Calculated properties

* MgCrF6 (P312), neutral fluorine-site vacancy (VF), simulation box of 24 atoms: HSE12s (remark: doubtful) computed widest gap near the Fermi level 1.868 eV
* La2NiPtO6 (C2/m), bismuth dopant on a nickel site (BiNi), 1 in every 4 substituted: HSE (remark: not the ground state; doubtful: the cell isn't fully relaxed) computed widest gap near the Fermi level 2.063 eV, computed gap between filled and empty levels 0.000 eV, net spin moment of the cell 5 μB, largest spin moment on one atom 1.703 μB
* NH4At (P-43m), arsenic dopant on a nitrogen site (AsN), 1 in every 8 substituted: r²SCAN+rVV10 computed widest gap near the Fermi level 3.026 eV, computed gap between filled and empty levels 3.026 eV
* CdZn2SSe2 (I-4m2): HSE computed widest gap near the Fermi level 2.141 eV, computed gap between filled and empty levels 2.141 eV
* BaNiO2 (Cmcm), selenium dopant on a nickel site (SeNi), 1 in every 8 substituted: HSE12s computed widest gap near the Fermi level 3.463 eV, computed gap between filled and empty levels 3.463 eV
* Pt2CuS4 (P-1), iodine dopant on a sulfur site (IS) (next to 2 Cu and 2 Pt), 1 in every 24 substituted: r²SCAN computed widest gap near the Fermi level 0.275 eV, computed gap between filled and empty levels 0.000 eV
* InGa4N5 (Cm), Mn substituting for Ga (site 3 of 4), 1 in 12: PBE0-1/3 (remark: doubtful) computed widest gap near the Fermi level 2.890 eV, computed gap between filled and empty levels 2.890 eV; vs expt.: InGa4N5 (alloy, P63mc): band gap 2.66 eV (film, 45 nm, band-edge photoluminescence peak)
* RbAgSiF6 (P312): HSEsol computed widest gap near the Fermi level 5.298 eV, computed gap between filled and empty levels 5.298 eV
* In4GaN5 (R3m): HSE12 computed widest gap near the Fermi level 1.049 eV, computed gap between filled and empty levels 1.049 eV; vs expt.: Ga0.2In0.8N (alloy, P63mc): band gap 0.98 eV (film, 10 K, photoluminescence)
* HoOH (F-43m), nitrogen dopant on an oxygen site (NO), doped with 25% nitrogen: ωB97X (remark: doubtful) computed widest gap near the Fermi level 5.617 eV, computed gap between filled and empty levels 0.000 eV, net spin moment of the cell 15.44 μB, largest spin moment on one atom 3.928 μB
* SrSn2Te3 (P-3m1), neutral tellurium on the tin site (TeSn), simulation box of 24 atoms: HSE computed widest gap near the Fermi level 0.245 eV, computed gap between filled and empty levels 0.000 eV
* monoclinic CaGe2O5: HSE computed widest gap near the Fermi level 4.609 eV, computed gap between filled and empty levels 4.609 eV
* In4GaP4As (I-4m2): r²SCAN computed widest gap near the Fermi level 0.877 eV, computed gap between filled and empty levels 0.877 eV
* Cd6Zn2Se5Te3 (P3m1), arsenic dopant on a selenium site (AsSe) (site 2 of 5), 1 in every 15 substituted: r²SCAN computed widest gap near the Fermi level 0.623 eV, computed gap between filled and empty levels 0.000 eV
* Ca4Sb2S (I-42d), neutral sulfur-site vacancy (VS), simulation box of 28 atoms: HSE computed widest gap near the Fermi level 0.832 eV, computed gap between filled and empty levels 0.832 eV
* calcium metagermanate perovskite (Pnma): WC computed widest gap near the Fermi level 2.163 eV, computed gap between filled and empty levels 2.163 eV